First-principles data

| compound | space group | case | functional | remark | result | lab value |
|---|---|---|---|---|---|---|
| PtAu | R-3m | - | PET-MAD-S 1.6 (machine-learned potential) | - | Debye temperature derived from elastic moduli 176.4 K | - |
| BiMgK | #129 | +2.25% [100]/[001] shear strain | r²SCAN0 | - | calculated minimum direct energy gap 1.870 eV | unstrained BiMgK (P4/nmm): band gap = 0.02 eV (single crystal, 5.2 K, scanning tunnelling spectroscopy) |
| La2PbZrO6 | R32 | - | DFT-PBEsol | - | ΔHf -2.73 eV atom⁻¹ | - |
| Y2S2Te | #109 | - | revTPSS | - | ΔHf -1.54 eV atom⁻¹ | - |
| rock-salt RbCl | Fm-3m | at 6 GPa | HSE06@PBE | - | calculated bandgap 6.97 eV | RbCl (NaCl structure, Fm-3m) at ambient pressure: band gap = 8.5 eV |
| Ta5Zr2C7 | #12 | +1.6% axial strain along [001] at fixed cross-section | MACE-MPA-0 (machine-learned potential) | - | strain energy per atom 5.986 meV per atom; stress along the uniaxial loading direction (positive for tension) 10.09 GPa | - |
| Co4Mn3WP4 | #6 | (100) biaxial strain, ε = +0.75% | DFT-PBEsol | - | calculated bandgap 0.00 eV | - |
| VTaN2 | #174 | - | vdW-DF-cx | doubtful: it includes the strain energy of another functional's geometry | ΔHf -1.51 eV atom⁻¹ | - |
| NiAl | P4/mmm | on the lattice of TiAl | EAM (force field) | without LO-TO splitting | highest-frequency Γ mode without LO–TO splitting 162 cm^-1 | - |
| Ga2InAs3 | #44 | +1.5% strain applied along the [001] axis | SevenNet-0 (machine-learned potential) | - | average volume per atom 25.8 Å³/atom | - |
| MoWP2I2 | #26 | - | r²SCAN+D3(BJ) | - | average volume per atom 22.5 Å³/atom | - |
| SnGaPbH | #156 | - | DFT-r2SCAN | - | Fermi-surface average of vF 5.797 10⁵ m/s | - |